* N<sub>2</sub>OSi<sub>2</sub> (Cmc2<sub>1</sub>): vdW-DF-cx isotropic shear modulus 91.6 GPa, isotropic modulus of elasticity E 215 GPa, Poisson coefficient ν in the isotropic approximation 0.175, C<sub>11</sub> 272 GPa, C<sub>12</sub> 54.4 GPa, C<sub>13</sub> 37.0 GPa [measured: shear modulus 100 GPa (ceramic, extrapolated to zero porosity, MgO additive, ultrasonic phase comparison), Young's modulus 230 GPa (ceramic, extrapolated to zero porosity, MgO additive, ultrasonic phase comparison), Poisson's ratio 0.2 (polycrystal, 100% dense, ultrasonic pulse-echo overlap and resonance)]
* rock-salt CsH (Fm-3m): revTPSS formation energy from the elements -0.23 eV per atom [measured: formation enthalpy -54.2 kJ/mol (at 298 K, from a table of recommended values)]